Task: estimate the SOGGA11 result for CsGeTaS5 (space group P-1) (+1.2% biaxial strain in the (001) plane).
Answer: calculated VBM–CBM gap 1.3 eV
Measurements on unstrained CsGeTaS5 (triclinic) find a band gap of 1.99 eV.

Task: estimate the HSE06 hybrid DFT result for Mn$_2$Ru$_5$RhGa$_4$ (space group Cm) (remark: not the ground state).
Answer: net magnetic moment μ 0.5 μB per atom

Task: estimate the HISS result for Hf$_2$ZrVN$_4$ (space group Pmmm) (at 6 GPa).
Answer: average DOS within approximately ±0.2 eV of the Fermi level 0.195 states/eV per atom, degree of spin polarisation around E$_F$ 0.50 % and largest local magnetic moment (spin contribution) 2.205 Bohr magnetons

Q: What does HSE06 hybrid DFT give for InAl$_5$As$_5$Sb (space group Cm) ([010] axis strained by +1.6%, remaining dimensions unchanged)?
A: The avg. NN distance r$_{NN}$ is 2.492 Å, the shortest Al–neighbor distance in the first coordination shell is 2.431 Å and the first-shell Al bond distance (max.) is 2.656 Å.

Q: What does mBJ give for CaZrNb$_2$O$_8$ (space group I$\bar{4}$m2) (strained +4.5% in shear between [110] and [001])?
A: The calculated E$_g$ (direct) is 4.135 eV.

Task: estimate the MACE-MPA-0 (machine-learned potential) result for TaWMo$_2$C$_4$ (space group P3m1) ((0001) biaxial strain, ε = +1%).
Answer: mean atomic volume 11 Å³ per atom

Q: What does WC give for 211 MAX phase chromium aluminum carbide (remark: doubtful: it includes the strain energy of another functional's geometry)?
A: The heat of formation is -0.2 eV per atom.

Task: estimate the SCAN+rVV10 result for BaPdPt$_2$O$_6$ (space group Cmmm).
Answer: average DOS within approximately ±0.2 eV of the Fermi level 0.149 states/eV per atom

Task: estimate the HSE06 hybrid DFT result for Pd$_5$Ag$_2$Te (space group I4mm) ([001] axis strained by +2.4%, remaining dimensions unchanged).
Answer: calculated VBM–CBM gap 0.0 eV

Task: estimate the WC result for CuGe2SSe2 (space group P3m1).
Answer: average DOS within approximately ±0.4 eV of the Fermi level 0.338 states/eV per atom

Task: estimate the r2SCAN meta-GGA result for La$_2$PdAs$_2$ (space group P6$_3$/mmc) (at 0.5 GPa).
Answer: mean atomic volume 25 Å³ per atom

Q: What does rVV10 give for pentacene (space group P$\bar{1}$) (remark: doubtful: the cell isn't fully relaxed)?
A: The calculated VBM–CBM gap is 0.6 eV.
Experiment gives it an optical gap of 1.78 eV (10 K, reflectance and transmission).

Task: estimate the r2SCAN meta-GGA result for Y$_4$RuNi$_3$ (space group I4/mmm) (42% unlike-species pairs, I4/mmm ordering).
Answer: heat of formation -0.3 eV per atom

Q: What does HISS give for MnCoZn$_2$ (space group I4/mmm) (at 3 GPa)?
A: The mean atomic volume is 14 Å³ per atom.

Q: What does HSE06 hybrid DFT give for LiFeSe$_2$ (space group I$\bar{4}$2d) (remark: not the ground state)?
A: The calculated VBM–CBM gap is 0.0 eV.

Task: estimate the DFT (PBEsol) result for Cr$_6$FeCoB$_4$ (space group Amm2).
Answer: average DOS within approximately ±0.4 eV of the Fermi level 0.758 states/eV per atom

Task: estimate the PBE0 result for Be$_3$HgS$_4$ (space group P$\bar{4}$3m).
Answer: Poisson's ratio from the Hill-averaged bulk and shear moduli 0.287, longitudinal wave velocity of the polycrystalline aggregate 5.746 km s⁻¹, speed of sound (shear waves, polycrystal) 3.139 km s⁻¹ and Debye characteristic temperature from elastic data 406.1 K

Q: What does rev-vdW-DF2 give for ordered Sn$_{0.5}$Si$_{0.5}$N (space group P$\bar{6}$m2)?
A: The average DOS within approximately ±0.2 eV of the Fermi level is 0.540 states/eV per atom and the avg. Fermi velocity v$_F$ is 4.161 10⁵ m/s.

Task: estimate the DFT (PBEsol) result for YNiAl$_4$Ge$_2$ (space group R$\bar{3}$m).
Answer: average DOS within approximately ±0.2 eV of the Fermi level 0.207 states/eV per atom

Task: estimate the PET-OMat-S (machine-learned potential) result for Mg$_2$CdH$_6$ (space group Fm$\bar{3}$m).
Answer: mean atomic volume 10 Å³ per atom

Task: estimate the HSE06 hybrid DFT result for K$_2$GeBr$_3$Cl$_2$I (space group Cm).
Answer: calculated E$_g$ (direct) 1.863 eV

Q: What does DFT (PBEsol) give for CoPtGeSi$_3$ (space group R3m)?
A: The average DOS within approximately ±0.2 eV of the Fermi level is 0.212 states/eV per atom, the Hill shear modulus is 44.89 GPa, the E$_{VRH}$ is 123.3 GPa, the single-crystal elastic constant C11 is 230.6 GPa, the single-crystal elastic constant C12 is 113.1 GPa and the single-crystal elastic constant C13 is 142.1 GPa.

Q: What does r2SCAN meta-GGA give for Mo$_4$W$_5$ (space group C2/m) ((001) biaxial strain, ε = -2%)?
A: The first-shell Mo bond distance (max.) is 2.764 Å and the strain perpendicular to the (001) plane is 1.631 %.

Q: What does vdW-DF-C09 give for ordered In$_{0.25}$Ga$_{0.75}$S (space group R3m)?
A: The calculated VBM–CBM gap is 1.2 eV.